{"formula": "cubic KTO", "xc": "rVV10", "theoretical minimum direct energy gap [eV]": 2.78, "expt.": "smallest direct gap 4.15 eV (295 K, spectroscopic ellipsometry)"}
{"formula": "Nb3Se5Cl7", "sg": "P21/m", "case": "on the r2SCAN+rVV10 structure", "xc": "CAM-B3LYP", "theoretical minimum direct energy gap [eV]": 4.95, "expt.": "band gap 1.49 eV (monoclinic, 300 K)"}
{"formula": "wurtzite beryllia", "sg": "P6₃mc", "xc": "PBEsol", "theoretical minimum direct energy gap [eV]": 7.51, "expt.": "band gap 10.2 eV (bromellite)"}
{"formula": "α-molybdenum(VI) oxide", "sg": "Pnma", "case": "geometry optimized at the r²SCAN+rVV10 level", "xc": "an optimally tuned hybrid with spin-orbit coupling", "theoretical minimum direct energy gap [eV]": 4.52, "expt.": "MoO3 (orthorhombic alpha-MoO3, Pnma): smallest direct gap 3.2 eV (nanostructure, diffuse reflectance spectroscopy)"}